Calculated properties

Calculations on NaHF2 (No. 166) with PBE yield a C33 of 90.43 GPa, a C44 of 6.47 GPa, a νH of 0.344, a vL (polycrystal) of 4.746 km/s, an isotropic aggregate VS of 2.313 km/s and a Debye temperature from elastic constants of 332.5 K.
Calculations on CdHg3Te4 (P-43m) with r²SCANh (remark: doubtful: it includes the strain energy of another functional's geometry) yield an E_mix (ref. CdTe and HgTe, both F-43m) of 8.254 meV/atom.
Calculations on MoNbAlC (P-6m2) with SevenNet-l3i5 (machine-learned potential) yield a bulk modulus B of 157 GPa.
With PBEsol, we obtain for TlBiS2 (No. 166) an isotropic shear modulus μ (Hill approximation) of 24.75 GPa, a Hill-averaged Young's modulus of 63.28 GPa, a C11 of 87.29 GPa, a C12 of 26.34 GPa and a C13 of 35.05 GPa.
Calculations on L10 AuCu (P4/mmm) (at 3 GPa) with PBEsol yield a volumetric strain of -1.660 %.
Calculations on Mg2PI (No. 166) with PET-OMAD-S (machine-learned potential) yield a bulk modulus B of 46 GPa.
Calculations on NiAs-type ZrTe with vdW-DF-cx yield an average DOS within approximately ±0.2 eV of the Fermi level of 0.387 states/eV per atom.
Experimentally, MgGeN2 (Pna21) has a band gap of 4.28 eV (film, optical transmittance). With GW (G0W0 from PBEsol), we obtain for MgGeN2 (P3m1) (+0.8% biaxial strain in the (0001) plane) a theoretical smallest direct gap of 1.157 eV.
With PBEsol, we obtain for AuCu3-type YIn3 a lowest zone-centre optic mode frequency (negative when imaginary) of 94.42 cm-1, an electron-phonon coupling parameter of 0.473 and an electron mean free path λ (300 K) of 9.609 nm.
Calculations on TaSiC2 (No. 156) with PBEsol yield an average DOS within approximately ±0.2 eV of the Fermi level of 0.283 states/eV per atom, an isotropic shear modulus μ (Hill approximation) of 91.08 GPa, a Hill-averaged Young's modulus of 239.4 GPa, a C11 of 380.5 GPa, a C12 of 112.5 GPa and a C13 of 135.3 GPa.
Calculations on Zr2TaSbN4 (No. 187) with PBEsol yield an average DOS within approximately ±0.2 eV of the Fermi level of 0.386 states/eV per atom.
Calculations on YCo2Si2 (No. 139) with LDA yield an average DOS within approximately ±0.2 eV of the Fermi level of 0.537 states/eV per atom.